Computed values

Task: estimate the DFT (PBE) result for the Al-Cu compound AlCu in Pm-3m.
Answer: density of states within about 0.2 eV of the Fermi level 0.339 states/eV per atom and mean Fermi velocity 8.909 10⁵ m/s

Q: What does PET-OMAD-S (machine-learned potential) give for the yttrium scandium aluminum nitride YScAl4N6 in Cm?
A: The bulk modulus is 171 GPa.

Q: What does MACE-MPA-0 (machine-learned potential) give for O4SiSn in P2?
A: The lowest optical phonon at the zone centre (negative if imaginary) is 59.04 cm⁻¹.

Q: What does DFT (PBE) give for GeO6Ti2Zn in R3?
A: The energy of formation is -2.24 eV per atom.

Q: What does MACE-MPA-0 (machine-learned potential) give for AlGaSe2Te in R3m (remark: doubtful: it includes the strain energy of another functional's geometry)?
A: The energy of formation is -0.51 eV per atom.

Task: estimate the DFT (r2SCAN) result for HgSTeZn in Pmm2.
Answer: volume 27.0 Å³ per atom

Q: What does GW (G₀W₀@PBE) give for carbon dioxide in P6222 (at 9 GPa)?
A: The computed band gap is 9.52 eV.

Task: estimate the WC result for an isolated sheet of tungsten ditelluride (+2% biaxial strain in its plane).
Answer: electron affinity 3.77 eV

Q: What does DFT (PBE) give for Co2Cu in P-3m1 (+3% biaxial strain in the (0001) plane)?
A: The density of states within about 0.2 eV of the Fermi level is 0.713 states/eV per atom, the mean Fermi velocity is 3.806 10⁵ m/s, the spin polarisation near the Fermi level is -54.05 % and the largest spin moment on one atom is 1.654 μB.

Q: What does MACE-MPA-0 (machine-learned potential) give for the hafnium zirconium sulfide HfZr3S8 in R-3m?
A: The energy of formation is -1.34 eV per atom.

Q: What does DFT (PBE) give for TbReFe11 in Imm2?
A: The lattice constant a is 4.674 Å, the lattice constant b is 8.420 Å and the lattice constant c is 8.524 Å.

Q: What does HSE06@PBE give for an isolated sheet of Cl3Ga4N3 (-1% uniaxial strain along a shortest lattice vector)?
A: The computed band gap is 3.73 eV.

Q: What does PET-OMat-S (machine-learned potential) give for the Ta-Pt compound TaPt3 in Pmmn (-2% biaxial strain in the (001) plane)?
A: The energy relative to the unstrained cell is 17.29 meV/atom and the mean in-plane stress, positive in tension is -9.030 GPa.

Q: What does DFT (r2SCAN) give for CuFPPb in P4/mmm?
A: The bulk modulus is 67 GPa.

Task: estimate the PBE+D3(BJ) result for the barium potassium sulfide BaK2S2 in P-3m1 (remark: without LO-TO splitting).
Answer: top optical phonon 203 cm⁻¹

Q: What does HSEsol give for Cs4PbCl6 in R-3c (-2.4% biaxial strain in the (11-20) plane, other dimensions held)?
A: The computed smallest direct gap is 5.139 eV.
When unstrained Cs4PbCl6 (R-3c) is measured, the optical gap is 4.17 eV (polycrystal, optical absorption).

Q: What does PBE+D3(BJ) give for S6Se2Sn3V in P2/m (+0.8% biaxial strain in the (001) plane)?
A: The density of states within about 0.4 eV of the Fermi level is 0.366 states/eV per atom, the spin polarisation near the Fermi level is 48.66 %, the largest spin moment on one atom is 0.843 μB, the energy relative to the unstrained cell is 1.154 meV/atom and the mean in-plane stress, positive in tension is 0.956 GPa.

Q: What does PET-OMat-S (machine-learned potential) give for the hafnium manganese germanide HfMnGe in P-62m?
A: The volume is 15.9 Å³ per atom.

Task: estimate the PET-OMat-S (machine-learned potential) result for TiMoH in Amm2 (-2.4% biaxial strain in the (001) plane).
Answer: volume 11.4 Å³ per atom

Task: estimate the DFT (r2SCAN) result for Cd5S5SeSn in P3m1 (at 0.5 GPa).
Answer: lattice constant a 4.191 Å, lattice constant c 21.27 Å, density 4.722 g/cm³, mean distance to the nearest neighbour 2.565 Å and mean distance from the Sn site to its 4 nearest neighbours 2.828 Å

Task: estimate the DFT (PBE) result for CuCo2InO4 in C2/m.
Answer: energy of formation -0.86 eV per atom

Task: estimate the EAM (force field) result for the Ti-Co-Cu compound Ti2CoCu in P4/mmm (+1% biaxial strain in the (100) plane).
Answer: energy relative to the unstrained cell 0.400 meV/atom and mean in-plane stress, positive in tension 0.481 GPa

Q: What does DFT (PBEsol) give for Ge3Si in R3m (-2.4% biaxial strain in the (11-20) plane)?
A: The energy relative to the unstrained cell is 14.26 meV/atom and the mean in-plane stress, positive in tension is -4.342 GPa.

Task: estimate the PET-OMat-S (machine-learned potential) result for antifluorite Ag2Te in Fm-3m.
Answer: elastic constant C11 48.18 GPa, elastic constant C12 49.32 GPa and elastic constant C44 -4.16 GPa